[DFT-r2SCAN] Ga₅As₃Se₃ [Pmm2]: formation energy = -0.6 eV per atom
[Boltzmann equation in r2SCAN] Al₂GeO₄F₂ [Pnma]: wave-like tunneling fraction of the lattice thermal conductivity at room temperature from the Boltzmann transport equation with r2SCAN = 3.06 %, anisotropy factor κ_lat(max)/κ_lat(min) at room temperature from the BTE with the r2SCAN meta-GGA = 1.07, κ_lat along the lowest-conductivity axis (T = 300 K, BTE, r²SCAN) = 20.92 W/mK, mean fractional phonon linewidth at room temperature from r²SCAN Boltzmann transport calculations = 0.69 %, orientationally averaged κ_lat at room temperature from r2SCAN = 21.69 W/mK
[Boltzmann equation in r2SCAN] NaBe₄P₃ [R-3m], temperature: 300: κl,avg (300 K, phonon BTE, r2SCAN) = 6.74 W/mK, minimum over directions of the r2SCAN lattice thermal conductivity (LTC) at room temperature = 3.00 W/mK, maximum-to-minimum directional phonon thermal conductivity ratio at room temperature from the r²SCAN functional = 2.87, mean phonon Γ/ω (r2SCAN, 300 K) = 3.8 %, wave-like tunneling fraction of the lattice thermal conductivity at room temperature from the Boltzmann transport equation with r2SCAN = 5.81 %
[DFT-HSE06] Sr₄As₂O [I4/mmm]: formation energy = -1.7 eV per atom
[DFT-r2SCAN] SiNCl [Pca21]: high-frequency dielectric constant = 2.93, min. optical phonon freq. (Γ point) = 83 cm⁻¹, maximum zone-center phonon frequency with LO-TO splitting = 1045 cm⁻¹, average frequency ω_avg of the polar lattice vibrations = 264 cm⁻¹
[DFT-r2SCAN] Sr₂La₂Cr₃MoO₁₂ (11-3) surface [C2/m]: E_vac − EF = 4.0 eV
[r2SCAN, for the best-conducting or the mean polarisation] Ca₂Al₃Sn [R-3m]: first plasmon energy Ep (best-conducting or mean polarisation) = 13.15 eV
[DFT-r2SCAN] L12 PuPb₃: formation energy = -0.4 eV per atom
[DFT-r2SCAN] Sr5Al6 [P-6m2]: formation energy = -0.3 eV per atom
[r2SCANh] La₂SnO₅ [Pnma]: net magnetization = 0.0 Bohr magnetons per atom
[DFT-r2SCAN] La₄Pt₃ [R-3c]: V/N = 28 Å^3/atom
[ensemble Monte Carlo (on r2SCAN's valleys corrected by HSE06)] Cu₂MgSiTe₄ [I-42m]: drift velocity of electrons in an electric field of 20 kV/cm = 0.539 10⁷ cm/s
[DFT-r2SCAN] Mg3Au2Zn [P-3m1]: V/N = 17 Å^3/atom
[r2SCAN+rVV10] BiCuPtS3 [P212121]: V/N = 20 Å^3/atom [observed: volume = 20.32 Å³/atom (diffraction)]
[DFT-r2SCAN] NaFe4Sb12 [Im-3], wavelength: 633, thickness: 10: b* value = 2, C* value in CIELAB colour space = 2, solar absorptivity of a planar surface = 45 %, daylight transmittance at a film thickness of 10 nm = 13 %, width of the spectral range with hyperbolic behavior = 0.00 eV, reflectivity difference ΔR between polarisations at λ = 633 nm = 0 points
[DFT-r2SCAN] LiTi₄N₅ [I4/m]: V/N = 9 Å^3/atom
[DFT-r2SCAN] In6Ti2O13 [R-3], (11-23) surface: specific surface energy = 0.8 J/m²
[HSE06+D3] FeC₃O₃S [P-1]: highest Γ-point phonon frequency without LO–TO splitting (HSE06) = 2185 cm⁻¹, HSE06 IR intensity ratio I_max/ΣI = 38 %, band strength A of the most intense infrared absorption with the HSE06 hybrid functional = 2451 km/mol per formula unit, summed intensity of all IR-active modes per unit volume with the HSE06 hybrid functional = 48.02 km/mol per Å³, wavenumber of the most intense infrared band calculated with HSE06 = 2105 cm⁻¹
[DFT-HSE06] Bi₂TiO₅ [Cmc2₁]: theoretical direct gap Eg^dir = 3.92 eV
[r2SCAN+U, with PBEsol+U's ε∞] LiNiCoF6 [P42nm]: maximum thickness-extensional electromechanical coupling k_t² = 0.2 %, piezoelectric voltage coefficient g33 along the direction of its maximum = 13.9 mV m/N, (e31,f²/ε)_max = 0.0 GPa, highest piezoelectric coupling k² for thickness-shear vibration = 0.0 %
[DFT-r2SCAN] Al [Fm-3m]: mean linear thermal expansion coefficient at room temperature within the full quasi-harmonic approximation (r2SCAN) = 18.6 ppm/K, percentage of the positive CTE contribution offset by negative-Grüneisen modes at room temperature (r2SCAN) = 0.00 % [observed: linear thermal expansion coefficient = 23.8 10⁻⁶/K (253 to 373 K)]
[a photodiode's simulation (drift-diffusion, with HSE06's gap and AMSET on r2SCAN's bands)] NaZnAs [P4/nmm]: photodiode 3 dB bandwidth = 4.65 GHz, product of 3 dB bandwidth and QE = 4.65 GHz, saturation photocurrent density = 380.4 A/cm², quantum efficiency at a wavelength of 193 nm = 100 %
[harmonic phonons (r2SCAN+U, with PBEsol+U's Born charges)] mcbirneyite (copper(II) orthovanadate), element: O: single-axis r.m.s. atomic displacement √⟨u²⟩ of O at T = 0 K (r2SCAN with Hubbard U) = 0.0601 Å, single-axis r.m.s. atomic displacement √⟨u²⟩ of O at T = 298 K (r2SCAN with Hubbard U) = 0.104 Å
[Boltzmann equation in r2SCAN, with In's mass set to 69.7] ScInO3 [P63cm], temperature: 300, mass of: In, mass: 69.7: Tr(κph)/3 at room temperature from the phonon Boltzmann equation at the r2SCAN level, with one atomic species assigned a different mass = 2.69 W/mK, maximum directional κL at room temperature from the r2SCAN phonon Boltzmann transport equation with one element's mass modified = 3.71 W/mK, minimum over directions of the lattice thermal conductivity κl at room temperature from r2SCAN Boltzmann transport with mass substitution on one element = 2.18 W/mK, lattice thermal conductivity anisotropy κ_max/κ_min at room temperature with one element's mass changed (BTE, r2SCAN) = 1.70, direction-averaged κL at room temperature without isotope scattering (r2SCAN phonon BTE, modified atomic mass for one element) = 2.70 W/mK, mean fractional linewidth ⟨Γ/ω⟩ at room temperature from the phonon BTE (r2SCAN, one element assigned a different mass) = 5.00 %
[DFT (LDA)] MnSc₄S₇ [Cm]: TDDFT reflectance at 58.4 nm = 13.0 %, TDDFT reflectance at 30.4 nm = 0.98 %, attenuation length at a wavelength of 58.4 nm from time-dependent DFT = 16.2 nm, attenuation length at a wavelength of 30.4 nm from time-dependent DFT = 14.8 nm
[DFT-r2SCAN] Y5Cd4Al [P4/mmm], (110) surface: E_vac − EF = 3.7 eV
[DFT-r2SCAN] Cs₃TaO₄ [Pmmn], NSP calculation: formation energy = -2.4 eV per atom
[DFT-r2SCAN] Ba₃NbO₆ [P1]: formation energy = -2.9 eV per atom
[Boltzmann equation in r2SCAN+rVV10, with Cl's mass set to 126.9] LaBi₂O₄Cl [P4/mmm], temperature: 300, mass of: Cl, mass: 126.9: relative coherence contribution to the lattice thermal conductivity at room temperature (BTE, r2SCAN, one element's mass changed) = 3.79 %, r2SCAN BTE 4ph share of heat-carrying phonon scattering at room temperature with mass substitution on one element = 13.3 %, phonon mean free path at 50% cumulative lattice thermal conductivity at room temperature (BTE, r2SCAN, one element's mass changed) = 13.7 nm, a-axis lattice thermal conductivity κ_lat at room temperature with mass substitution on one element (r2SCAN, phonon BTE) = 7.38 W/mK, κL along b at room temperature (r2SCAN, phonon BTE, modified mass for one element) = 7.38 W/mK, c-axis lattice thermal conductivity at room temperature from the Boltzmann transport equation in r2SCAN with the atomic mass of one element altered = 1.66 W/mK
[DFT-r2SCAN] Y3ZrPd12 [P4/mmm]: G-modulus = 66 GPa, modulus of elasticity = 173 GPa
[Boltzmann equation in the hybrid HSE06] manganese antimonate [P321]: κC/(κP + κC) at room temperature (phonon BTE, HSE06) = 4.57 %, HSE06 average phonon linewidth-to-frequency ratio at room temperature = 1.0 %
[a thermal average over PBEsol's bands (fitted to HSE06's, with spin-orbit coupling)] Cd₂SiS₄ [I-42m]: hole conductivity effective mass (HSE06 bands) = 0.894 m₀